DFT results

rocksalt CdS in Fm-3m, -0.5% [110] uniaxial strain by N12 → cell volume per atom 19.7 A^3/atom; vs measured: unstrained CdS (F-43m): volume = 24.81 Å³/atom (diffraction)
Ca₂La₄Sn₂CN in I4/mmm by hybrid DFT (HSE06) (remark: without LO-TO splitting) → top zone-centre optical mode 411 cm⁻¹
TiAuGa in F-43m by DFT-PBEsol → theoretical electronic band gap 0.65 eV
α-SnS in Pnma by DFT (LDA) → theoretical electronic band gap 0.91 eV; vs measured: band gap = 1.01 eV (powder, diffuse reflectance spectroscopy)
TiTaPtAl₃ in Amm2 by WC → density of states within about 0.2 eV of the Fermi energy 0.465 states/eV per atom
Cd4Hg2S3TeSe2 in Cm by HISS → cell volume per atom 27.8 A^3/atom
LiScCu₄ in F-43m by DFT-PBEsol → formation enthalpy -0.17 eV/atom
4H-Ag in P63/mmc by DFT (LDA) → cell volume per atom 16.0 A^3/atom; vs measured: volume = 18.04 Å³/atom (diffraction)